First-principles data

* triclinic SnCdAgCuSTe$_{3}$ (No. 1): DFT-HSE06 formation enthalpy -0.36 eV atom⁻¹
* CuAlSeS (Pm): optB88-vdW m$_{e}$* 0.69 m_0
* CaRu2O6 (P-31m): DFT-r2SCAN volume 12.5 Å3/atom
* YNbO4 (P2/c): MACE-MPA-0+D3(BJ) (machine-learned potential) bulk modulus 151 GPa
* triclinic GaAlNP (No. 1): HSE06+D3(BJ) volume 14.8 Å3/atom
* Rb2NaInF6 (I4/m), +2.4% biaxial strain in the (110) plane: DFT-r2SCAN (remark: doubtful) volume 16.8 Å3/atom
* trigonal InB$_{3}$AsSb$_{3}$ (No. 156): DFT-PBEsol volume 20.2 Å3/atom
* Cs2MgBrClI2 (Immm): DFT-r2SCAN (remark: doubtful) hole conductivity effective mass (directional harmonic mean) 1.247 m_0
* tetragonal MnRb$_{2}$GeS$_{4}$ (No. 121), fixed Rb$_{2}$MnSnS$_{4}$ cell: DFT-PBEsol largest normal-mode wavenumber at the simulation cell's Brillouin-zone center 374.8 cm⁻¹, maximum atom-resolved spin moment 4.220 Bohr magnetons
* NbTi2Ru (P4/mmm): TM formation enthalpy -0.36 eV atom⁻¹
* monoclinic Zr$_{2}$SSe$_{2}$Te (No. 8), -1% [010] uniaxial strain: rVV10 (remark: without LO-TO splitting) highest phonon wavenumber at q = 0 (without LO–TO splitting) 286 cm⁻¹
* rhombohedral Ti$_{3}$Mg$_{2}$ intermetallic (No. 166): DFT-HSE06 DOS within ~0.2 eV of E$_{F}$ 0.704 states/eV per atom, spin polarization near the Fermi level 4.35 %, maximum atom-resolved spin moment 1.065 Bohr magnetons
* orthorhombic TaMnIrNi intermetallic (No. 47): DFT-PBEsol lowest zone-centre optic mode frequency (negative when imaginary) 136.2 cm⁻¹
* monoclinic indium gallium vanadium oxide (InGaV$_{2}$O$_{8}$) (No. 12): DFT-PBEsol m$_{e}$* 2.79 m_0
* cubic ceria, +1.5% (111) biaxial strain: DFT-PBEsol strain energy 4.073 meV per atom, average in-plane normal stress (+ tensile, − compressive) 3.518 GPa
* tetragonal Pt$_{3}$Cd intermetallic (No. 123): DFT-PBEsol electron-phonon resistivity at 300 K 13.9 μΩ-cm
* tetragonal ZnZr$_{2}$Ti intermetallic (No. 123): PBEsol+SOC calculated band gap 0.00 eV
* hexagonal magnesium molybdenum nitride (MgMoN$_{2}$) (No. 194), -3% (10-10) biaxial strain: DFT-PBEsol volume 9.1 Å3/atom [lab value: unstrained MgMoN2 (P63/mmc): volume 9.68 Å³/atom (298 K, diffraction)]
* RuNi2Cu (P-6m2): DFT-r2SCAN formation enthalpy 0.13 eV atom⁻¹
* trigonal WVSi$_{2}$C$_{4}$ (No. 156): PET-OMAD-S (machine-learned potential) (remark: without LO-TO splitting) highest phonon wavenumber at q = 0 (without LO–TO splitting) 795 cm⁻¹
* monoclinic Al$_{2}$Rh intermetallic (No. 12): AM05 (remark: doubtful: it includes the strain energy of another functional's geometry) formation enthalpy -0.59 eV atom⁻¹
* monoclinic Ga$_{3}$In$_{2}$AgS$_{4}$Se$_{4}$ (No. 3): DFT-r2SCAN m$_{e}$* 0.19 m_0
* AgAlSiS4 (I-4), -0.5% biaxial strain in the (001) plane: DFT (LDA) volume 20.5 Å3/atom
* L12 TiNi3 (Pm-3m): DFT-r2SCAN volume 11.4 Å3/atom [lab value: TiNi3 (P63/mmc): volume 11.67 Å³/atom (diffraction)]